## olivine-type Ca2SiSe4
HSEsol results
atomic volume: 28 Å³/atom

## rhombohedral La2CuCoO6 [R-3, #148]
r2SCAN+U results
atomic volume: 12 Å³/atom

## matlockite (lead chlorofluoride)
r2SCANh results
atomic volume: 20 Å³/atom
experiment: volume 20.40 Å³/atom (diffraction)

## rhombohedral LuNi3 [R-3m, #166]
DFT (PBE) results
atomic volume: 14 Å³/atom

## monoclinic Hg3Rh2S6 [C2/m, #12]
r2SCAN+rVV10 results
atomic volume: 21 Å³/atom

## RbCuBr2 [I4/mcm]
r2SCAN+rVV10 results
atomic volume: 32 Å³/atom

## rhombohedral ScMnRh4Sb2 [R-3m, #166]
r2SCAN meta-GGA results
atomic volume: 16 Å³/atom

## orthorhombic BiCuI4 [Imma, #74]
r2SCAN+rVV10 results
atomic volume: 37 Å³/atom

## cubic Li2ZnSn [F-43m, #216]
r2SCAN meta-GGA results
atomic volume: 17 Å³/atom
experiment: Li2ZnSn (Fm-3m): volume 18.38 Å³/atom (diffraction)

## cubic cesium bismuthide (Cs3Bi) [Fm-3m, #225]
r2SCAN meta-GGA results
atomic volume: 51 Å³/atom

## Ni3S2 [P213]
r2SCAN meta-GGA results
atomic volume: 14 Å³/atom
experiment: Ni3S2 (R32): volume 13.60 Å³/atom (diffraction)

## K3SbS4 [I-43m]
HSEsol results
atomic volume: 28 Å³/atom
experiment: K3SbS4 (Cmc21): volume 29.12 Å³/atom (diffraction)

## trigonal Ce2Ni2Sn7As9 [P-3m1, #164]
r2SCAN meta-GGA results
atomic volume: 24 Å³/atom

## tetragonal TiNb4 [I4/m, #87]
r2SCAN meta-GGA results
atomic volume: 18 Å³/atom

## orthorhombic ScAl [Cmcm, #63]
r2SCAN meta-GGA results
atomic volume: 20 Å³/atom

## Na2CoTeO6 [R3]
r2SCAN+U results
atomic volume: 12 Å³/atom